Experimentally, unstrained La2CuO4 (Cmce) has a highest zone-centre phonon of 684 cm⁻¹ (10 K, infrared reflectance with Kramers-Kronig analysis).
Task: estimate the hybrid DFT (HSE06) result for T′-lanthanum cuprate (-1.5% isotropic strain within the (100) plane) (remark: without LO-TO splitting).
Answer: ω$_{max}$(Γ) 512 1/cm

Task: estimate the r2SCAN+D3(BJ) result for MgMnSi [P4/nmm] (remark: not the ground state; without LO-TO splitting).
Answer: ω$_{max}$(Γ) 369 1/cm

Q: What does DFT (r2SCAN) give for C15 Cr$_2$Ti (+3% equibiaxial strain in (001), other strain components zero) (remark: without LO-TO splitting)?
A: The ω$_{max}$(Γ) is 362 1/cm.

Task: estimate the DFT (r2SCAN) result for Pb$_2$Ru [I4/mcm, tetragonal] (at a pressure of 4.5 GPa) (remark: without LO-TO splitting).
Answer: ω$_{max}$(Γ) 192 1/cm

Task: estimate the DFT (PBEsol) result for Al$_2$ScIn$_3$Sb$_6$ [Pmm2, orthorhombic] (remark: without LO-TO splitting).
Answer: ω$_{max}$(Γ) 301 1/cm

Q: What does PET-MAD-S 1.6 (machine-learned potential) give for Ta2W4Mo [R-3m] (+0.8% uniaxial strain along [0001]) (remark: without LO-TO splitting)?
A: The ω$_{max}$(Γ) is 207 1/cm.

Task: estimate the DFT (LDA) result for KCsTe [R$\bar{3}$m, rhombohedral] (remark: without LO-TO splitting).
Answer: ω$_{max}$(Γ) 122 1/cm

Task: estimate the SevenNet-0 (machine-learned potential) result for Co$_4$V$_4$SiGe$_3$ [P$\bar{4}$3m, cubic] (at a pressure of 16 GPa) (remark: without LO-TO splitting).
Answer: ω$_{max}$(Γ) 361 1/cm

Q: What does DFT (PBEsol) give for SnIn$_2$Rh$_2$ [P$\bar{3}$m1, trigonal] (-3% isotropic strain within the (0001) plane) (remark: without LO-TO splitting)?
A: The ω$_{max}$(Γ) is 228 1/cm.

Task: estimate the HSE12 result for AlGaCdSSe$_3$ [P1, triclinic] (remark: without LO-TO splitting).
Answer: ω$_{max}$(Γ) 422 1/cm

Q: What does PET-OMAD-S (machine-learned potential) give for cobalt carbodiimide [P6$_3$/mmc, hexagonal] (-3% equibiaxial strain in (0001), other strain components zero) (remark: without LO-TO splitting)?
A: The ω$_{max}$(Γ) is 1941 1/cm.

Q: What does hybrid DFT (HSE06) give for Bi2O2Te [I4/mmm] (-0.8% biaxial strain in the (110) plane) (remark: without LO-TO splitting)?
A: The ω$_{max}$(Γ) is 411 1/cm.

Q: What does DFT (r2SCAN) give for KCl2F [P4/mmm] (on the lattice of RbCl2F) (remark: without LO-TO splitting)?
A: The ω$_{max}$(Γ) is 445 1/cm.

Task: estimate the BEEF-vdW result for LuRhAu2 [P4/mmm] (on the lattice of ScRhAu2) (remark: without LO-TO splitting).
Answer: ω$_{max}$(Γ) 174 1/cm

Task: estimate the hybrid DFT (HSE06) result for gallium niobate [C2/m, monoclinic] (+1.5% isotropic strain within the (010) plane) (remark: without LO-TO splitting).
Answer: ω$_{max}$(Γ) 913 1/cm

Task: estimate the DFT (PBEsol) result for SnAgBaNaS$_4$ [I$\bar{4}$, tetragonal] (at a pressure of 1 GPa) (remark: without LO-TO splitting).
Answer: ω$_{max}$(Γ) 348 1/cm